First-principles data

compound & space group & system & functional & remark & result & experiment \\
\hline
YScP & I4/mmm & - & AM05 & - & density of states N(E) averaged over approximately E$_{F}$ ± 0.4 eV 1.150 states/eV per atom & - \\
BaSrIr$_{2}$Ge$_{6}$ & Amm2, orthorhombic & - & SOGGA11 & - & density of states N(E) averaged over approximately E$_{F}$ ± 0.4 eV 0.397 states/eV per atom; enthalpy of mixing ΔH$_{mix}$ from the I4mm end members BaIrGe$_{3}$ and SrIrGe$_{3}$ 0.154 meV per atom & - \\
Lu$_{2}$ZnIn & P4/mmm, tetragonal & - & SOGGA & - & density of states N(E) averaged over approximately E$_{F}$ ± 0.4 eV 0.602 states/eV per atom & - \\
Ti$_{4}$FeS$_{4}$ & I4/m, tetragonal & - & r²SCAN & - & density of states N(E) averaged over approximately E$_{F}$ ± 0.4 eV 0.493 states/eV per atom; electron spin polarization in an energy window around E$_{F}$ 2.26 %; highest Gamma-point phonon wavenumber of the calculated cell 369.0 cm^-1; maximum spin magnetic moment on a single atom 2.362 Bohr magnetons; enthalpy of mixing ΔH$_{mix}$ from the I4/m end members Ti$_{5}$S$_{4}$ and Fe$_{5}$S$_{4}$ -140.3 meV per atom & - \\
Yb4Ag3PtSb4 & P-43m & - & optB86b-vdW & doubtful & density of states N(E) averaged over approximately E$_{F}$ ± 0.4 eV 0.328 states/eV per atom & - \\
Sn2GePb9 & P3m1 & - & HISS & - & density of states N(E) averaged over approximately E$_{F}$ ± 0.4 eV 0.215 states/eV per atom & - \\
9R-BaRuO3 & R-3m & -3.6% uniaxial strain along [11-20] & GGA-PBEsol & doubtful: the average over energy may be far from the value at the Fermi level itself, and can even change the other way & density of states N(E) averaged over approximately E$_{F}$ ± 0.4 eV 0.577 states/eV per atom & - \\
tetragonal MnN & - & - & r²SCAN & - & density of states N(E) averaged over approximately E$_{F}$ ± 0.4 eV 0.300 states/eV per atom; maximum spin magnetic moment on a single atom 3.448 Bohr magnetons & MnN (theta-MnN, tetragonally distorted NaCl type, I4/mmm): ordered moment = 3.3 μB (for Mn, 300 K, neutron powder diffraction) \\